Simulation summary

With r2SCAN+D3(BJ), we obtain for the zirconium tin sulfide ZrSn$_3$S$_8$ [P3m1] a mean atomic volume of 23.0 Å3/atom.
Calculations on the ytterbium scandium rhodium telluride YbScRh$_2$Te$_2$ [P-4m2] with PET-OMat-S (machine-learned potential) yield a mean atomic volume of 21.7 Å3/atom.
Calculations on ZrMgNa$_2$SeS$_3$ [C2/m] (ordering with C2/m symmetry, 44% of pairs unlike) with HSE06 yield a mean atomic volume of 20.8 Å3/atom.
With PBEsol, we obtain for the copper zirconium fluoride CuZrF$_6$ [P-1] a mean atomic volume of 15.1 Å3/atom.
Calculations on the cesium scandium iodide Cs$_2$ScI$_5$ [P4/mmm] (-1.5% strain applied along the [001] axis) with HSE06 yield a mean atomic volume of 51.4 Å3/atom.
Calculations on cubic SiP$_2$ with PBEsol yield a mean atomic volume of 15.4 Å3/atom. In experiments on SiP2 (Pa-3), the volume is 15.28 Å³/atom (diffraction).
Calculations on hcp Ni [P63/mmc] (+1.5% uniaxial strain along [0001]) with PBEsol yield a mean atomic volume of 10.5 Å3/atom. Measurements on unstrained Ni (Fm-3m) find a volume of 10.94 Å³/atom (293 K, diffraction).
Calculations on BN [P-6m2] (+3% strain applied along the [1-100] axis) with rev-vdW-DF2 yield a mean atomic volume of 9.0 Å3/atom. In the lab, unstrained BN (F-43m) shows a volume of 5.91 Å³/atom (diffraction).
Calculations on the Ir-Pt compound IrPt$_4$ [Immm] with SevenNet-l3i5 (machine-learned potential) yield a mean atomic volume of 15.5 Å3/atom.
With rev-vdW-DF2, we obtain for the zinc aluminum telluride Zn$_2$Al$_2$Te$_5$ [P-3m1] a mean atomic volume of 28.8 Å3/atom.
With SCAN+rVV10, we obtain for Pb4HgSeTe4 [I4/mmm] a mean atomic volume of 32.2 Å3/atom.
With PBEsol, we obtain for HgCa$_2$O$_2$Cl$_2$ [C2/m] a mean atomic volume of 19.4 Å3/atom.
Calculations on SbGaSe2Te [R3m] (at 4 GPa) with LDA yield a mean atomic volume of 23.0 Å3/atom.
With r2SCAN+rVV10, we obtain for the vanadium chloride VCl$_3$ [R-3] a mean atomic volume of 22.2 Å3/atom. In the lab, it shows a volume of 22.62 Å³/atom (diffraction).
Calculations on the Co-Ni-Au compound CoNi$_4$Au$_3$ [Cmmm] with HSE06 (remark: doubtful: the cell isn't fully relaxed) yield a mean atomic volume of 14.3 Å3/atom.
With PET-OMAD-S (machine-learned potential), we obtain for the Sc-Pt-Sn compound ScPt$_5$Sn$_2$ [I4/mmm] a mean atomic volume of 16.8 Å3/atom.
With HSE06, we obtain for the Ir-Cu-Ag compound IrCu$_4$Ag [P3m1] a mean atomic volume of 13.4 Å3/atom.
Calculations on the iron niobium sulfide FeNb$_2$S$_6$ [Cm] (+1.6% strain applied along the [010] axis) with rVV10 yield a mean atomic volume of 18.9 Å3/atom.
With SevenNet-l3i5 (machine-learned potential), we obtain for the copper indium tin antimonide Cu$_4$In$_3$Sn$_2$Sb [P3m1] a mean atomic volume of 21.2 Å3/atom.
Calculations on InSb [Pmna] (-3% uniaxial strain along [001]) with HSE06 yield a mean atomic volume of 27.6 Å3/atom. Experiment gives unstrained InSb (F-43m) a volume of 34.12 Å³/atom (diffraction).
Calculations on In$_7$P$_6$Sb [Cm] with PET-OMAD-S (machine-learned potential) yield a mean atomic volume of 26.5 Å3/atom.
Calculations on the Sr-Ca-Au compound SrCa$_3$Au$_4$ [P3m1] with r2SCAN yield a mean atomic volume of 30.6 Å3/atom.
Calculations on LaAgAuGa2 [P4/nmm] with optPBE-vdW yield a mean atomic volume of 21.8 Å3/atom.
Calculations on the potassium manganese chloride K$_3$MnCl$_5$ [I4/mcm] (non-spin-polarized) with r2SCAN yield a mean atomic volume of 27.3 Å3/atom.
Calculations on V2Se [P4/nmm] with rev-vdW-DF2 yield a mean atomic volume of 15.7 Å3/atom.
With SOGGA, we obtain for Sn$_5$C$_4$O [R-3m] a mean atomic volume of 13.6 Å3/atom.
With PBEsol, we obtain for the magnesium copper aluminum telluride MgCuAlTe$_3$ [Cm] a mean atomic volume of 28.9 Å3/atom.
Calculations on the Pd-Au-Zn compound Pd$_3$AuZn [C2/c] with r2SCAN yield a mean atomic volume of 15.1 Å3/atom.
Calculations on the Sc-Ta compound ScTa$_5$ [Cm] (P = 1 GPa) with HSE06 yield a mean atomic volume of 18.9 Å3/atom.
Calculations on the manganese vanadium telluride MnV$_2$Te$_4$ [Cm] with PET-OMat-S (machine-learned potential) (remark: doubtful: it relaxed to a cell whose proportions differ from the given one's by over 8%) yield a mean atomic volume of 24.7 Å3/atom.
Calculations on the Li-Zr-Pt-Ga compound LiZrPtGa [F-43m] with MACE-MPA-0 (machine-learned potential) yield a mean atomic volume of 15.8 Å3/atom.
Calculations on the strontium lutetium iron oxide Sr$_2$LuFeO$_6$ [Fm-3m] with PBEsol+U yield a mean atomic volume of 12.6 Å3/atom.